{"compound": "cubic strontium tin oxide", "space_group": "Pm3̄m", "system": "under 10 GPa", "method": "GW (G0W0@PBE)", "theoretical energy band gap [eV]": 3.98, "experiment": "SrSnO3 (orthorhombic perovskite, Pnma) at ambient pressure: band gap 4.27 eV (indirect)"}
{"compound": "barium zirconium titanium oxide (Ba₂ZrTiO₆)", "space_group": "Pmm2", "system": "under 9 GPa", "method": "optB86b-vdW", "theoretical energy band gap [eV]": 2.35, "experiment": "Ba2ZrTiO6 (alloy, Pm-3m) at ambient pressure: band gap 3.3 eV (diffuse reflectance)"}